Computed values

Crystal, Symmetry, Case, expt., Theory, Remark, Volume per atom [Å3/atom]
Au3AsS4, Pmn2_1, -, -, hybrid DFT (HSE06), doubtful: it relaxed to a cell whose proportions differ from the given one's by over 8%, 28.5
Zr2TaS5Te, Cm, under biaxial strain of +0.5% in the (001) plane, -, rVV10, -, 23.9
PdNiSi, P4/nmm, -, -, hybrid DFT (HSE06), -, 12.5
In5Zn, Pmma, -, -, hybrid DFT (HSE06), -, 25.2
Ti5WCo4, P4/mmm, 4 GPa, -, DFT (r2SCAN), -, 13.2
GaVO4, Cmmm, -, -, DFT (LDA), -, 9.7
VCoGe2, P4/nmm, +1% biaxial strain in the (001) plane, -, DFT-PBEsol, -, 13.4
Nb5Cu, P4/mmm, -, -, hybrid DFT (HSE06), -, 16.9
C2H6Cd, P2_1/c, -, "volume 11.16 Å³/atom (150 K, diffraction)", HSE06+D3, -, 10.8
barium magnesium tantalate (Ba3MgTa2O9), P-3m1, -, volume 13.65 Å³/atom (diffraction), DFT-PBEsol, -, 13.5
MnFe8Co3Pd4, P4mm, -, -, HSE12s, doubtful: it relaxed to a cell whose proportions differ from the given one's by over 8%, 14.1
TeAsBr, P3m1, -, -, r2SCAN+D3(BJ), -, 28.7
C10H8N2, P2_1/c, 4.5 GPa, "C10H8N2 (P21/c) at ambient pressure: volume 10.67 Å³/atom (100 K, diffraction)", r2SCAN+rVV10, -, 8.2
SnPb2TeO4Br2, Amm2, -, -, r2SCAN+SOC, -, 20.4
LiAgPbN2, P-4m2, -, -, DFT-PBEsol, -, 14.8
ordered Mg0.6Hg0.4Se, I-4m2, -, -, hybrid DFT (HSE06), -, 27.5